Computed values

hexagonal tantalum monosulfide (space group #187), (11-20) slab, 6.5 Å thin film
functional: BLYP
electron work function: 3.43 eV

tetragonal Cd<sub>4</sub>HgS<sub>5</sub> (space group #119)
functional: PET-OMAD-S (machine-learned potential)
lowest optical phonon frequency at Γ (imaginary shown as negative): 29.27 cm^-1

orthorhombic HfSn<sub>2</sub>GeO<sub>8</sub> (space group #35), Ga<sub>Sn</sub> center (site 1 of 2), substitution level 1/4
functional: PW91
calculated largest gap near E<sub>F</sub>: 1.857 eV
calculated occupied-unoccupied gap: 0.000 eV

SnSi2Ge3 (space group I-4m2)
functional: PBEsol
cell parameter a: 4.047 Å
lattice constant c: 17.28 Å
ρ: 4.610 g/cc
average nearest-neighbor distance: 2.456 Å
mean bond length at the Sn site for 4-fold coordination: 2.592 Å

trigonal HfPtSe<sub>4</sub> (space group #164)
functional: rev-vdW-DF2
cell parameter a: 3.736 Å
lattice constant c: 11.51 Å

trigonal platinum(IV) sulfide (space group #164), isolated sheet, 1-layer
functional: PBEsol
calculated band gap: 1.81 eV
lab value: PtS2 (1T layered, P-3m1): band gap 1.03 eV (few layers, film, 3.8 nm, 77 K, STS)

hexagonal boron nitride (space group #187), V<sub>N</sub><sup>0</sup> center (site 1 of 2), supercell size: 36 atoms
functional: rev-vdW-DF2
total spin moment per cell: 0.968 μB
largest single-site spin moment (m<sub>max</sub>): 0.090 μB

cubic MnCoFe<sub>4</sub>O<sub>8</sub> (space group #216)
functional: rigid-ion Morse (force field)
transverse acoustic velocity v<sub>T</sub> in polycrystalline form: 3.464 km/s
θ<sub>D</sub>^el: 527.8 K

monoclinic Na<sub>2</sub>CoRuO<sub>4</sub> (space group #12), (010) slab, 7.6 Å thin film
functional: PBE
magnetic moment: 0.56 μB/atom

TaNbAsP (space group Imm2), (010) surface, 5.1 Å film
functional: r2SCAN
density of states within about 0.2 eV of the Fermi energy: 0.853 states/eV per atom

monoclinic CoPdSi<sub>2</sub> (space group #4), (100) slab, 9.2 Å thin film
functional: PBE
remark: doubtful: it includes the strain energy of another functional's geometry
surface energy γ: 0.78 J/m²

orthorhombic TiCrO<sub>4</sub> (space group #31), (100) slab, 4.4 Å thin film
functional: PBEsol
ionization potential (IP): 5.15 eV

triclinic Hf<sub>2</sub>SnSiO<sub>8</sub> (space group #2)
functional: PBE
remark: doubtful: the cell and its end members may not have kept one structure
mixing energy relative to Sn<sub>3</sub>SiO<sub>8</sub> and Hf<sub>3</sub>SiO<sub>8</sub> in the R-3 structure: -4.685 meV per atom

rhombohedral LaBiAl<sub>2</sub>O<sub>6</sub> (space group #146)
functional: PBEsol
electron effective mass: 0.35 m_e

Ni3Fe, (111) film, about 8 Å thick, with Pd for the outermost Ni
functional: revPBE
calculated band gap: 0.00 eV

monoclinic Mg<sub>3</sub>Hg<sub>3</sub>SeS<sub>5</sub> (space group #8)
functional: PET-OMat-S (machine-learned potential)
G<sub>Hill</sub>: 17.08 GPa
Young's modulus E in the Hill approximation: 46.03 GPa
ω<sub>max</sub>(Γ) of the simulation cell: 321.1 cm^-1
mixing energy relative to MgHgS<sub>2</sub> and MgHgSe<sub>2</sub> in the R3m structure: 7.623 meV per atom